First-principles data

Q: What does r²SCAN+D4 give for CSe2 (space group P4_2/mnm)?
A: The electron band mass is 1.13 m₀.

Q: What does r²SCAN give for ZnAuAg3 (space group Cm)?
A: The calculated E_gap is 0.00 eV.

Task: estimate the PBEsol result for Si3GeSn2 (space group P3m1) (biaxially strained by -3% in the (0001) plane).
Answer: DOS near EF (about ±0.4 eV) 0.213 states/eV per atom, total energy per atom referenced to zero strain 21.42 meV atom⁻¹ and average of the two in-plane principal stresses (tension taken as positive) -4.513 GPa

Task: estimate the r²SCAN+D3(BJ) result for BiAlS (space group C2/m) (remark: doubtful).
Answer: lattice constant a 12.32 Å

Q: What does r²SCAN+SOC give for AlIn5P4Sb2 (space group P3m1)?
A: The formation energy is -0.30 eV/atom.

Q: What does HSE06 give for Ca2Cs2H2Cl3F (space group Cmme)?
A: The formation energy is -1.94 eV/atom.

Task: estimate the r²SCAN+D3(BJ) result for TiOCl (space group Pmmn) (uniaxial [010] strain of -1.5%).
Answer: cell volume per atom 15.9 Å³ per atom
In the lab, unstrained TiOCl (Pmmn) shows a volume of 17.06 Å³/atom (diffraction).

Task: estimate the HSE06 result for Al2Ta (space group Fddd).
Answer: cell volume per atom 16.6 Å³ per atom

Task: estimate the r²SCAN result for La5Ag2Sn (space group I4/mcm).
Answer: formation energy -0.40 eV/atom

Q: What does HSE06 give for Sn3Au4La (space group P4/mmm)?
A: The formation energy is -0.41 eV/atom.

Q: What does PBEsol give for SnCaSrGeSe4 (space group P1) (remark: doubtful: it relaxed to a cell whose proportions differ from the given one's by over 8%)?
A: The harmonic mean of the directional hole effective masses is 0.444 m₀ and the energy difference ΔE with respect to the P2/m ordered configuration is -14.27 meV atom⁻¹.

Task: estimate the HSE06 result for Bi2Ca5O2 (space group P4/mmm) (biaxially strained by +1.2% in the (001) plane).
Answer: out-of-plane strain normal to (001) -0.516 %